Computed values

We ran r²SCAN on TaCo3Ru4 (Im-3m) and found that its calculated band gap is 0.00 eV. We ran r2SCAN+rVV10 on B8O3S6 (C2) (NSP calculation) and found that its calculated band gap is 3.15 eV. We ran HSE06 on BeCN2 (Pnma) and found that its calculated band gap is 2.16 eV. We ran HSE06 on Al2WO5 (P-1) and found that its calculated band gap is 2.10 eV. We ran HSE06 on SrCa2RuH8 (P-3m1) and found that its calculated band gap is 3.30 eV. When ThNI (R-3m) is calculated with HSE06, the calculated band gap is 2.76 eV. We ran r2SCAN+rVV10 on Sc2SnO5 (C2/c) and found that its calculated band gap is 3.61 eV. When rock salt LiBr (Fm-3m) is calculated with HSE06, the calculated band gap is 6.31 eV. When LiBr (Fm-3m) is measured, the band gap is 7.6 eV. When BaTiAs2 (R-3m) is calculated with r²SCAN, the calculated band gap is 0.00 eV. We ran r²SCAN on NdYSc2O6 (Pmc21) (remark: 4f levels left out) and found that its calculated band gap is 4.81 eV. We ran r²SCAN on Sc2CrMoN5 (P21/c) and found that its calculated band gap is 0.51 eV. We ran r²SCAN on MgCrN2 (Pna21) and found that its calculated band gap is 0.00 eV. When SrGa2O3Cl2 (P-3) is calculated with r2SCANh, the calculated band gap is 4.17 eV. We ran HSE06 on Al12W5O33 (R-3) and found that its calculated band gap is 3.83 eV. We ran HSE06 with spin-orbit coupling on wurtzite-kesterite Ag2ZnSiS4 and found that its calculated band gap is 2.96 eV. Measurements on it find an optical gap of 3.28 eV. When Pd3S8 (R-3) is calculated with r²SCAN, the calculated band gap is 0.00 eV. We ran r2SCAN+rVV10 on CsBi (P212121) and found that its calculated band gap is 0.52 eV. We ran HSE06 on LiCaCuS2 (P3m1) and found that its calculated band gap is 3.05 eV. When MnSi2Bi (P2/m) is calculated with r2SCAN+rVV10, the calculated band gap is 0.00 eV. When stannite-type Cu2CoGeS4 is calculated with HSE06, the calculated band gap is 1.88 eV. When La2Mo2O7 (I41/a) is calculated with r2SCAN+U, the calculated band gap is 0.77 eV. When Zn7Be5Si6O24 (P1) is calculated with HSE06, the calculated band gap is 5.80 eV. When Ag4WO5 (P4212) is calculated with HSE06, the calculated band gap is 2.45 eV. When TiCr2In (I4/mmm) is calculated with r²SCAN, the calculated band gap is 0.00 eV. We ran SCAN on RhVO4 (Pnc2) and found that its calculated band gap is 0.34 eV. When BaO (I4/m) is calculated with an optimally tuned hybrid with spin-orbit coupling, the calculated band gap is 3.51 eV. Experiment gives BaO (Fm-3m) a band gap of 3.9 eV. We ran HSE06 on Ba3Mn2As2Te2 (R-3m) and found that its calculated band gap is 1.28 eV. When NiSb2Te5 (P-1) is calculated with r2SCAN+rVV10, the calculated band gap is 0.00 eV. When Co2TeBr2 (I-4m2) is calculated with HSE06, the calculated band gap is 2.28 eV. We ran HSE06 on CrB2 (R-3m) and found that its calculated band gap is 0.00 eV. When CrB2 (P6/mmm) is measured, the band gap is 0 eV (a metal, no gap). When Ti5Te6 (C2/m) is calculated with r2SCAN+rVV10, the calculated band gap is 0.00 eV. When NaLiO2 (Cmme) is calculated with HSE06, the calculated band gap is 4.89 eV.